Simulation summary

With r2SCAN+SOC, we obtain for Ta2Ge3 [I4/mmm] a cell volume per atom of 16.3 Å^3/atom.
Calculations on Ag1 Br1 I3 Na3 [#221] with r2SCAN meta-GGA (remark: doubtful) yield a hole effective mass m_h* harmonically averaged over directions of 0.490 mₑ.
Calculations on Hf3 Rh2 Zr1 [#123] (using the Hf₃TaRh₂ cell parameters) with DFT (PBEsol) yield an electron-phonon resistivity at 300 K of 34.4 μΩ-cm.
With GFN1-xTB (tight binding), we obtain for zinc-blende InP [F-43m] (+2% biaxial strain in the (110) plane) an energy relative to the unstrained structure of 7.386 meV/atom and a mean biaxial stress (tension positive) of 2.214 GPa.
With r2SCAN meta-GGA, we obtain for C1 In1 Y2 [#166] a volumetric mass density of 5.522 g cm⁻³, a mean nearest-neighbor separation of 2.717 Å, a cell parameter a of 3.613 Å, a cell parameter along the c axis of 24.31 Å and a mean distance d_avg of the 6 nearest atoms from the C site of 2.485 Å.
With r2SCAN+D4, we obtain for silica [#72] a mean electronic dielectric constant ε_∞ of 2.343 and a n_avg (long-wavelength limit, mean over directions) of 1.531. When SiO2 (amorphous) is measured, the refractive index is 1.458 (fibre core). When SiO2 (phase not stated) is measured, the electronic permittivity is 2.37.
With DFT (PBEsol), we obtain for IrRhP2S2 [P21] an electron effective mass m* of 0.78 mₑ.
Calculations on S1 Se1 Te2 Ti2 [#156] with rVV10 yield a frequency of the lowest Γ-point optical mode (negative values denote imaginary frequencies) of 22.34 cm-1.
Calculations on Ca6 Ga1 In1 O2 [#225] (1 GPa) with HSE06 hybrid DFT yield a computed band gap E_g of 0.00 eV.
Calculations on La2 Ni1 Zn1 [#38] (+1.5% (001) biaxial strain) with AM05 yield a cell volume per atom of 23.8 Å^3/atom.
Calculations on Al1 B1 In1 P3 [#31] with PET-OMAD-S (machine-learned potential) yield a θ_D from the mean sound velocity of 457.9 K.
With optB88-vdW, we obtain for Ag1 Au1 Rb2 S2 [#12] an electron effective mass m* of 0.36 mₑ.
With DFT-LDA, we obtain for body-centered cubic vanadium a cell volume per atom of 12.5 Å^3/atom. Experimentally, it has a volume of 13.88 Å³/atom (diffraction).
With PET-OMAD-S (machine-learned potential), we obtain for AgCuHgSnSe4 [I-4] an isotropic shear modulus μ (Hill approximation) of 15.09 GPa, an isotropic Young's modulus in the Voigt–Reuss–Hill (VRH) scheme of 41.49 GPa, an elastic stiffness c11 of 67.62 GPa, an elastic stiffness c12 of 50.72 GPa, an elastic stiffness c13 of 49.00 GPa and an elastic stiffness c33 of 62.99 GPa.
With HSE06 hybrid DFT, we obtain for NaTiSe2 [I-4m2] (remark: without LO-TO splitting) a highest Γ-point phonon frequency of 330 cm-1.
With rev-vdW-DF2, we obtain for KCuC2 [P4/mmm] a hole effective mass m_h* harmonically averaged over directions of 1.051 mₑ.
Calculations on In2 Mg1 O6 Zn2 [#160] with MACE-MPA-0 (machine-learned potential) yield an E_form of -1.80 eV per atom.
Calculations on Ga2 In2 N3 Sb1 [#6] with SOGGA11 yield an E_form of 0.23 eV per atom.
Calculations on YNiSi [P4/nmm] with HSE06 hybrid DFT yield an elastic stiffness c33 of 150.9 GPa, an elastic stiffness c44 of 54.27 GPa, a Poisson's ratio (Voigt–Reuss–Hill average) of 0.267, a longitudinal wave velocity of the polycrystalline aggregate of 5.695 km s⁻¹, a polycrystalline shear wave velocity of 3.213 km s⁻¹ and a θ_D from the mean sound velocity of 408.5 K.
With DFT (PBEsol), we obtain for Al1 B1 In4 Ir4 [#12] (remark: doubtful: the cell and its end members may not have kept one structure) a mixing energy relative to Ir₂In₂B and Ir₂In₂Al in the Immm structure of -23.18 meV/atom.
Calculations on Al1 Ga3 N3 P1 [#156] with SCAN+rVV10 yield an E_form of -0.53 eV per atom.
With r2SCAN meta-GGA, we obtain for Ni2 Sn3 [#164] (using the Ni₂In₃ cell parameters) a frequency of the lowest Γ-point optical mode (negative values denote imaginary frequencies) of 55.54 cm-1, an ab-plane electron-phonon resistivity at 300 K of 42.72 μΩ-cm, a 300 K lattice-scattering resistivity along c of 34.40 μΩ-cm, an electron-phonon mass enhancement parameter λ of 0.976 and an electron mean free path at 300 K of 3.040 nm.
Calculations on Au1 Ga1 S2 [#84] with PBEsol+D3(BJ) (remark: doubtful: it relaxed to a cell whose proportions differ from the given one's by over 8%) yield a hole effective mass m_h* harmonically averaged over directions of 0.591 mₑ.
With SevenNet-0 (machine-learned potential), we obtain for Al1 F6 Hg1 Rb1 [#149] an isotropic shear modulus μ (Hill approximation) of 10.95 GPa, an isotropic Young's modulus in the Voigt–Reuss–Hill (VRH) scheme of 28.84 GPa, an elastic stiffness c11 of 60.78 GPa, an elastic stiffness c12 of 39.72 GPa, an elastic stiffness c13 of 11.41 GPa and an elastic stiffness c33 of 26.08 GPa.